At the vdW-DF3-opt1 level, Mn [P6_3/mmc] shows a V/N of 10.4 Å³/atom. Measurements on Mn (I-43m) find a volume of 12.21 Å³/atom (298 K, diffraction). According to r2SCAN, Pd4Au3Al [Fmmm] has a V/N of 15.7 Å³/atom. At the r2SCAN level, TiV4Mo [Cmmm] shows a V/N of 14.2 Å³/atom. At the PET-OMAD-S (machine-learned potential) level, Zr2In [P6_3/mmc] shows a V/N of 21.6 Å³/atom. According to PET-OMat-S (machine-learned potential), Sc2Zn2Si [C2/m] has a V/N of 17.3 Å³/atom. According to PBEsol, In2SnGeGa2Te6 [Amm2] has a V/N of 27.5 Å³/atom. At the PET-OMAD-S (machine-learned potential) level, Pb4SSe3 [P2_1/m] shows a V/N of 27.8 Å³/atom. At the r2SCAN level, Ca2Au3InAl2Ga2 [I2_12_12_1] shows a V/N of 20.7 Å³/atom. At the PET-OMat-S (machine-learned potential) level, Ta11W [Cmmm] shows a V/N of 18.1 Å³/atom. According to PET-OMAD-S (machine-learned potential), LaPSe [Pnma] has a V/N of 23.6 Å³/atom. According to SOGGA, Li2ZnSiSeSTe2 [P1] has a V/N of 23.5 Å³/atom. According to PBEsol, U2Ni2In [P4/mbm] has a V/N of 18.2 Å³/atom. According to r2SCAN, Ca9In4 [I4/m] has a V/N of 33.1 Å³/atom. At the SevenNet-0 (machine-learned potential) level, Y2IrIn [P4/mmm] (remark: doubtful: it relaxed to a cell whose proportions differ from the given one's by over 8%) shows a V/N of 24.2 Å³/atom. According to PET-OMAD-S (machine-learned potential), KCuCl2 [R-3m] has a V/N of 35.1 Å³/atom. At the SevenNet-l3i5 (machine-learned potential) level, Ti3Se [I-4] shows a V/N of 16.4 Å³/atom. At the MACE-MPA-0 (machine-learned potential) level, Bi8O8TeS3 [C2/m] shows a V/N of 18.8 Å³/atom. At the CAM-B3LYP level, CsI2 [C2/m] shows a V/N of 62.3 Å³/atom. At the PBEsol level, KTlInF7 [Amm2] shows a V/N of 15.8 Å³/atom. At the r2SCAN level, LaHg2 [P6/mmm] shows a V/N of 26.7 Å³/atom. In the lab, LaHg2 (P6/mmm) shows a volume of 25.83 Å³/atom (diffraction). According to r²SCAN+SOC, Zr3C2N [P-3m1] has a V/N of 12.8 Å³/atom. At the GFN1-xTB (tight binding) level, PbCGe2Si6 [Cm] shows a V/N of 21.0 Å³/atom. According to r2SCAN, W5Mo [C2/m] has a V/N of 15.9 Å³/atom. According to LDA, K4LiAg3Se4 [I-42m] has a V/N of 23.4 Å³/atom. At the LDA level, WRh3Al2 [P4/mmm] shows a V/N of 13.3 Å³/atom. According to PET-OMAD-S+D3(BJ) (machine-learned potential), Cd3S2Se [C2/c] has a V/N of 19.9 Å³/atom. At the PBEsol level, pyrite-type LiO2 shows a V/N of 9.1 Å³/atom. Experimentally, LiO2 (Fm-3m) has a volume of 8.59 Å³/atom (diffraction). According to MACE-MPA-0 (machine-learned potential), In2GaAsSb2 [I-4m2] has a V/N of 31.9 Å³/atom. At the PBEsol level, Ba6GaBi2 [P-62m] shows a V/N of 41.6 Å³/atom. According to PET-OMAD-S (machine-learned potential), Ge4Sn4Se3STe4 [Pm] has a V/N of 26.0 Å³/atom. According to rev-vdW-DF2, Lu4SiCCl4 [P2/m] has a V/N of 22.1 Å³/atom. At the r²SCAN+rVV10 level, CuGa4 [P3_121] shows a V/N of 16.4 Å³/atom.